Q: What does r2SCAN meta-GGA give for TiPtSi [P-62m]?
A: The cell volume per atom is 14.8 Å³/atom.

Task: estimate the r2SCAN meta-GGA result for Ti7Fe9Al2 [P-31m].
Answer: cell volume per atom 12.3 Å³/atom

Q: What does r²SCAN+rVV10 give for AgAuBr3Cl [Cc]?
A: The cell volume per atom is 27.0 Å³/atom.

Q: What does r2SCAN meta-GGA give for NaBO2 [P21/c]?
A: The cell volume per atom is 11.0 Å³/atom.
In experiments on NaBO2 (R-3c), the volume is 11.08 Å³/atom (diffraction).